Task: estimate the MACE-MPA-0 (machine-learned potential) result for ScHf2TaO8 (space group I-4).
Answer: lowest Γ-point phonon frequency excluding acoustic modes (imaginary reported as negative) 63.98 cm^-1

Q: What does HSE06@PBE give for WMoSeTe3 (space group P3m1) (external pressure of 2 GPa)?
A: The calculated minimum direct band gap is 1.351 eV.

Task: estimate the rVV10 result for WMoSe4 (space group P-3m1).
Answer: mean atomic volume 21.4 Å³/atom

Q: What does MACE-MPA-0 (machine-learned potential) give for AlIn2GaO6 (space group P-6m2)?
A: The bulk elastic modulus is 168 GPa.

Q: What does PET-MAD-S 1.6 (machine-learned potential) give for zinc-blende ZnS (space group F-43m)?
A: The mean atomic volume is 19.6 Å³/atom.
In experiments on it, the volume is 19.84 Å³/atom (diffraction).

Task: estimate the GGA-PBE result for AlGa4As5 (space group R3m).
Answer: directionally averaged hole effective mass (harmonic mean) 0.067 m_0

Task: estimate the DFT-LDA result for Pb6C5Ge (space group P3m1) (remark: doubtful: this method may have relaxed the cell to another structure than the given one).
Answer: formation enthalpy 1.40 eV per atom

Task: estimate the GGA-PBEsol result for TaW4C5 (space group P-6m2).
Answer: formation enthalpy -0.24 eV per atom

Q: What does MACE-MPA-0 (machine-learned potential) give for Mg3Zn5S4Se4 (space group Pm) (uniaxial strain ε = +1.5% along [010])?
A: The mean atomic volume is 23.3 Å³/atom.

Q: What does r2SCAN+rVV10 give for 2H-WSe2 (remark: without LO-TO splitting)?
A: The top zone-centre optical mode is 309 cm^-1.
In experiments on it, the highest zone-centre phonon is 310 cm⁻¹ (resonant Raman scattering).

Task: estimate the HSE result for InGaAl2N4 (space group P-42m).
Answer: calculated band-gap energy 2.97 eV

Q: What does PBE+U give for MgCoGe2O6 (space group C2/c)?
A: The unit cell dimension a is 9.730 Å, the lattice parameter b is 9.064 Å, the cell parameter along the c axis is 5.240 Å and the cell angle beta (conventional cell) is 100.7 degrees.

Task: estimate the optB88-vdW result for Y2PN (space group P4/mmm).
Answer: bulk elastic modulus 109 GPa

Q: What does PBE+D3(BJ) give for BiSb3Se3Te3 (space group R3m) (+2.4% (001) biaxial strain)?
A: The unit cell dimension a is 4.281 Å, the cell parameter along the c axis is 56.34 Å, the calculated density is 6.655 g/cm3, the mean distance to the closest neighbouring atom is 2.972 Å, the minimum distance from Sb to its nearest neighbors is 2.867 Å and the distance from Sb to its farthest first-shell neighbor is 3.190 Å.

Q: What does PBE+D3(BJ) give for NbSnS3Se (space group P3m1)?
A: The D(E) averaged from about 0.2 eV below to about 0.2 eV above EF is 0.374 states/eV per atom.

Task: estimate the HSE06@PBE result for W2TeO9 (space group Cmmm) (uniaxial strain ε = -2.4% along [100]).
Answer: calculated minimum direct band gap 3.105 eV